DFT results

1. CoTi (R-3m): LAK (remark: doubtful: it includes the strain energy of another functional's geometry) energy of formation 0.2 eV/atom; vs observed: CoTi (Pm-3m): formation enthalpy = -82.6 kJ/mol (298 K, direct synthesis calorimetry)
2. AlBN2 (P-6m2): optB88-vdW volume 11 Å³/atom
3. Li2GaAlO4 (C2/m): DFT (PBEsol) elastic Debye temperature 752.8 K
4. hcp Ag (P63/mmc): r2SCAN meta-GGA (remark: without LO-TO splitting) top optical phonon 165 cm-1